full-Heusler Ni2ZrSn / MS2 / volume: 15.4 Å³/atom; vs observed: volume = 15.38 Å³/atom (diffraction)
thorium monosulfide [Fm-3m] / vdW-DF-cx / volume: 22.8 Å³/atom; vs observed: volume = 22.93 Å³/atom (diffraction)